How well do first-principles methods describe LaFeAsO (P4/nmm)?

Bulk modulus. Calculations give 82 GPa with r2SCAN. Experiment gives 100 GPa (powder).

Debye temperature. Calculations give 335 K with r2SCAN. Measurements give 320 K (in the orthorhombic, antiferromagnetic phase, from the low-temperature heat capacity, on single crystals).

Volume. Calculations give 18.3 Å³/atom with r2SCAN. In the lab it is 17.79 Å³/atom (diffraction).

Highest zone-center phonon (calculated without LO-TO splitting). Calculations give 436 cm⁻¹ with r2SCAN. Experiment gives 438 cm⁻¹ (powder, far-infrared reflectivity).